When Ba3P6O6N8 (space group P-3) is calculated with DFT (r2SCAN), the pressure derivative of the highest mode frequency is 2.4 cm-1/GPa, the mode Grüneisen parameter of the highest-frequency phonon is 0.18, the lowest mode gamma of vibrations at 50 cm-1 or higher is 0.07 and the bulk modulus B is 92 GPa.

We ran DFT (r2SCAN) on SrNiIn4 (space group Cmcm) and found that its pressure derivative of the highest mode frequency is 5.7 cm-1/GPa, its mode Grüneisen parameter of the highest-frequency phonon is 1.58, its lowest mode gamma of vibrations at 50 cm-1 or higher is 1.3 and its bulk modulus B is 56 GPa.

We ran DFT (r2SCAN) on Sc2O2(SeO3) (space group P2_1/c) and found that its pressure derivative of the highest mode frequency is 5.5 cm-1/GPa, its mode Grüneisen parameter of the highest-frequency phonon is 0.57, its lowest mode gamma of vibrations at 50 cm-1 or higher is -1.5 and its bulk modulus B is 91 GPa.

When Li4TiO4 (space group Cmcm) is calculated with DFT (r2SCAN), the pressure derivative of the highest mode frequency is 4.8 cm-1/GPa, the mode Grüneisen parameter of the highest-frequency phonon is 0.53, the lowest mode gamma of vibrations at 50 cm-1 or higher is 0.06 and the bulk modulus B is 86 GPa.

When alpha-copper(II) diphosphate is calculated with DFT (r2SCAN), the pressure derivative of the highest mode frequency is 1.9 cm-1/GPa, the mode Grüneisen parameter of the highest-frequency phonon is 0.11 and the bulk modulus B is 69 GPa.

We ran r2SCAN+rVV10 on Mg2Cd3Se5 (space group I-4m2) and found that its pressure derivative of the highest mode frequency is 6.1 cm-1/GPa, its mode Grüneisen parameter of the highest-frequency phonon is 1.01, its lowest mode gamma of vibrations at 50 cm-1 or higher is -2.1 and its bulk modulus B is 53 GPa.

When Ta3Se4 (space group P6_3/m) is calculated with DFT (r2SCAN), the pressure derivative of the highest mode frequency is 2.0 cm-1/GPa, the mode Grüneisen parameter of the highest-frequency phonon is 0.60, the lowest mode gamma of vibrations at 50 cm-1 or higher is 0.38 and the bulk modulus B is 79 GPa.

We ran DFT (r2SCAN) on AgCd2GaS4 (space group Pmn2_1) and found that its pressure derivative of the highest mode frequency is 7.7 cm-1/GPa, its mode Grüneisen parameter of the highest-frequency phonon is 1.39, its lowest mode gamma of vibrations at 50 cm-1 or higher is -0.8 and its bulk modulus B is 63 GPa.

We ran DFT (r2SCAN) on TaMoN (space group P4/nmm) and found that its pressure derivative of the highest mode frequency is 3.3 cm-1/GPa, its mode Grüneisen parameter of the highest-frequency phonon is 1.78, its lowest mode gamma of vibrations at 50 cm-1 or higher is 1.1 and its bulk modulus B is 321 GPa.

When Mn2VO6 (space group P4_2/mnm) is calculated with r2SCAN+U, the pressure derivative of the highest mode frequency is 6.4 cm-1/GPa, the mode Grüneisen parameter of the highest-frequency phonon is 1.99, the lowest mode gamma of vibrations at 50 cm-1 or higher is -4.1 and the bulk modulus B is 235 GPa.

Measurements on Te (P3121) find a bulk modulus of 23.3 GPa (298 K). We ran r2SCAN+rVV10 on trigonal tellurium (space group P3_121) and found that its pressure derivative of the highest mode frequency is -2.9 cm-1/GPa, its mode Grüneisen parameter of the highest-frequency phonon is -0.40, its lowest mode gamma of vibrations at 50 cm-1 or higher is -1.3 and its bulk modulus B is 20 GPa.

When half-Heusler YNiBi (space group F-43m) is calculated with DFT (r2SCAN), the pressure derivative of the highest mode frequency is 4.0 cm-1/GPa, the mode Grüneisen parameter of the highest-frequency phonon is 1.93, the lowest mode gamma of vibrations at 50 cm-1 or higher is 1.9 and the bulk modulus B is 88 GPa.

When In2Se2S (space group C2/m) is calculated with r2SCAN+rVV10, the pressure derivative of the highest mode frequency is -6.1 cm-1/GPa, the mode Grüneisen parameter of the highest-frequency phonon is -0.36, the lowest mode gamma of vibrations at 50 cm-1 or higher is -1.0 and the bulk modulus B is 19 GPa.

We ran DFT (r2SCAN) on ScNi5 (space group P6/mmm) and found that its pressure derivative of the highest mode frequency is 4.5 cm-1/GPa, its mode Grüneisen parameter of the highest-frequency phonon is 2.16, its lowest mode gamma of vibrations at 50 cm-1 or higher is -3.9 and its bulk modulus B is 177 GPa.

We ran DFT (r2SCAN) on Au5Sn (space group R32) and found that its pressure derivative of the highest mode frequency is 3.3 cm-1/GPa, its mode Grüneisen parameter of the highest-frequency phonon is 3.20, its lowest mode gamma of vibrations at 50 cm-1 or higher is 3.2 and its bulk modulus B is 129 GPa.

We ran DFT (r2SCAN) on Be2TeS (space group I-42d) and found that its pressure derivative of the highest mode frequency is 8.7 cm-1/GPa, its mode Grüneisen parameter of the highest-frequency phonon is 1.10, its lowest mode gamma of vibrations at 50 cm-1 or higher is 0.2 and its bulk modulus B is 75 GPa.

Experiment gives SrMoO4 (I41/a) a bulk modulus of 73 GPa (from elastic constants compiled in Landolt-Börnstein). When tetragonal strontium molybdate(VI) is calculated with DFT (r2SCAN), the pressure derivative of the highest mode frequency is 3.4 cm-1/GPa, the mode Grüneisen parameter of the highest-frequency phonon is 0.27, the lowest mode gamma of vibrations at 50 cm-1 or higher is -0.44 and the bulk modulus B is 73 GPa.

When KCd4As3 (space group R-3m) is calculated with r2SCAN+rVV10, the pressure derivative of the highest mode frequency is 4.2 cm-1/GPa, the mode Grüneisen parameter of the highest-frequency phonon is 0.84, the lowest mode gamma of vibrations at 50 cm-1 or higher is 0.84 and the bulk modulus B is 40 GPa.

When TiTaO4 (space group I4_1md) is calculated with r2SCAN+U, the pressure derivative of the highest mode frequency is 4.5 cm-1/GPa, the mode Grüneisen parameter of the highest-frequency phonon is 1.21, the lowest mode gamma of vibrations at 50 cm-1 or higher is -6.0 and the bulk modulus B is 225 GPa.

When orthorhombic dibarium silicate (space group Pnma) is calculated with DFT (r2SCAN), the pressure derivative of the highest mode frequency is 5.6 cm-1/GPa, the mode Grüneisen parameter of the highest-frequency phonon is 0.47, the lowest mode gamma of vibrations at 50 cm-1 or higher is 0.21 and the bulk modulus B is 79 GPa.

When β-dizirconium oxide phosphate is calculated with DFT (r2SCAN), the pressure derivative of the highest mode frequency is 8.0 cm-1/GPa, the mode Grüneisen parameter of the highest-frequency phonon is 0.98, the lowest mode gamma of vibrations at 50 cm-1 or higher is -25.8 and the bulk modulus B is 159 GPa.

When K3Si(NO3)F6 (space group P6_3/mmc) is calculated with DFT (r2SCAN), the pressure derivative of the highest mode frequency is 5.0 cm-1/GPa, the mode Grüneisen parameter of the highest-frequency phonon is 0.09, the lowest mode gamma of vibrations at 50 cm-1 or higher is 0.01 and the bulk modulus B is 26 GPa.

We ran DFT (r2SCAN) on Ga2AlN3 (space group Imm2) and found that its pressure derivative of the highest mode frequency is 4.9 cm-1/GPa, its mode Grüneisen parameter of the highest-frequency phonon is 1.39, its lowest mode gamma of vibrations at 50 cm-1 or higher is 0.03 and its bulk modulus B is 201 GPa.

When C3A (space group I4/mmm) is calculated with DFT (r2SCAN), the pressure derivative of the highest mode frequency is 3.8 cm-1/GPa, the mode Grüneisen parameter of the highest-frequency phonon is 0.73, the lowest mode gamma of vibrations at 50 cm-1 or higher is 0.55 and the bulk modulus B is 149 GPa.

As measured, ZnSiO3 (R-3) has a bulk modulus of 216 GPa (ilmenite, static compression XRD). We ran DFT (r2SCAN) on zinc metasilicate ilmenite and found that its pressure derivative of the highest mode frequency is 3.8 cm-1/GPa, its mode Grüneisen parameter of the highest-frequency phonon is 1.00, its lowest mode gamma of vibrations at 50 cm-1 or higher is 0.68 and its bulk modulus B is 210 GPa.

We ran DFT (r2SCAN) on Cs2NaAl3F12 (space group R-3m) and found that its pressure derivative of the highest mode frequency is 5.8 cm-1/GPa, its mode Grüneisen parameter of the highest-frequency phonon is 0.44, its lowest mode gamma of vibrations at 50 cm-1 or higher is -0.8 and its bulk modulus B is 52 GPa.

We ran DFT (r2SCAN) on SrRh2As2 (space group I4/mmm) and found that its pressure derivative of the highest mode frequency is 3.5 cm-1/GPa, its mode Grüneisen parameter of the highest-frequency phonon is 1.17, its lowest mode gamma of vibrations at 50 cm-1 or higher is 0.65 and its bulk modulus B is 82 GPa.

We ran DFT (r2SCAN) on epsilon-Ag3Sn and found that its pressure derivative of the highest mode frequency is 4.5 cm-1/GPa, its mode Grüneisen parameter of the highest-frequency phonon is 2.60, its lowest mode gamma of vibrations at 50 cm-1 or higher is 2.4 and its bulk modulus B is 89 GPa.

When ScIr3B4 (space group P6_3/m) is calculated with DFT (r2SCAN), the pressure derivative of the highest mode frequency is 5.2 cm-1/GPa, the mode Grüneisen parameter of the highest-frequency phonon is 1.40, the lowest mode gamma of vibrations at 50 cm-1 or higher is 1.1 and the bulk modulus B is 274 GPa.

We ran DFT (r2SCAN) on In3S4 (space group Fd-3m) and found that its pressure derivative of the highest mode frequency is 11.3 cm-1/GPa, its mode Grüneisen parameter of the highest-frequency phonon is 2.46, its lowest mode gamma of vibrations at 50 cm-1 or higher is -0.9 and its bulk modulus B is 64 GPa.

We ran DFT (r2SCAN) on CeFe2Si2 (space group I4/mmm) and found that its pressure derivative of the highest mode frequency is 6.9 cm-1/GPa, its mode Grüneisen parameter of the highest-frequency phonon is 2.20, its lowest mode gamma of vibrations at 50 cm-1 or higher is 0.98 and its bulk modulus B is 114 GPa.

When Ba2SiTe4 (space group P2_1/m) is calculated with r2SCAN+rVV10, the pressure derivative of the highest mode frequency is 5.2 cm-1/GPa, the mode Grüneisen parameter of the highest-frequency phonon is 0.37, the lowest mode gamma of vibrations at 50 cm-1 or higher is 0.2 and the bulk modulus B is 26 GPa.